First-principles data

| formula | space group | functional | mean atomic volume [Å^3/atom] | lab value |
|---|---|---|---|---|
| intermetallic Ag₅Al | #189 | r2SCAN | 16.8 | - |
| tantalum nickel sulfide (Ta₂Ni₃S₈) | #55 | r2SCAN | 18.9 | volume = 18.10 Å³/atom (diffraction) |
| gallium vanadium oxide (Ga₂V₄O₉) | #165 | r²SCAN+rVV10 | 9.9 | - |
| CGe₁₁N₁₆ | #6 | r²SCANh | 11.6 | - |
| intermetallic La₄Mg₃Ni₂ | #10 | r²SCAN+rVV10 | 26.6 | - |
| CaTe | F-43m | HSE06 | 44.7 | CaTe (Fm-3m): volume = 31.93 Å³/atom (diffraction) |
| B₂NiO₆Sn | #148 | r²SCAN+U+rVV10 | 9.4 | - |
| holmium palladium silver arsenide (Ho₄Pd₃AgAs₄) | #6 | r2SCAN | 19.3 | - |
| indium thorium oxide (InThO) | #129 | r2SCAN | 22.0 | - |
| SmAgZnP2 | P2/m | HSE06 | 19.9 | - |
| lutetium germanide (Lu₅Ge₃) | #193 | r2SCAN | 22.8 | - |
| zirconium ruthenium tin silicide (Zr₃₀RuSn₁₈Si₅) | #166 | r2SCAN | 21.3 | - |
| intermetallic MnCo₆Al₅ | #65 | r2SCAN | 11.4 | - |
| yttrium silver aluminum telluride (YAg₈Al₇Te₁₆) | #82 | HSEsol | 30.5 | - |
| CsCl-type CoSc | - | r2SCAN | 15.4 | volume = 15.55 Å³/atom (diffraction) |
| ScCo2Ga | Fm-3m | r2SCAN | 13.3 | - |